Q: What does HSE06 give for Pt5Sn2 (space group No. 123) (+1% strain applied along the [110] axis)?
A: The computed electronic band gap is 0.0 eV.

Task: estimate the HSE03 result for SrSn2Se3 (space group No. 71) (-1.2% strain applied along the [010] axis).
Answer: computed electronic band gap 0.8 eV

Q: What does B3LYP give for GaIn2N3 (space group No. 44)?
A: The computed electronic band gap is 1.4 eV.

Q: What does PBEsol+DMFT give for C14H24N2NiO15P4 (space group No. 15) (P = 4 GPa)?
A: The computed electronic band gap is 2.9 eV.

Q: What does LDA give for V2AlB2 (space group Cmmm)?
A: The computed electronic band gap is 0.0 eV.

Q: What does rev-vdW-DF2 give for Zn2AgGaSe4 (space group Amm2)?
A: The computed electronic band gap is 0.0 eV.

Task: estimate the HSE06+D3 result for HgBr (mercury monobromide) (space group No. 139) (at the lattice parameters of HgCl).
Answer: computed electronic band gap 2.7 eV

In experiments on PtS2 (P-3m1), the band gap is 0.7 eV (powder, quoted from Hulliger).
Task: estimate the HSE12s result for PtS2 (platinum disulphide) (space group No. 186).
Answer: computed electronic band gap 1.5 eV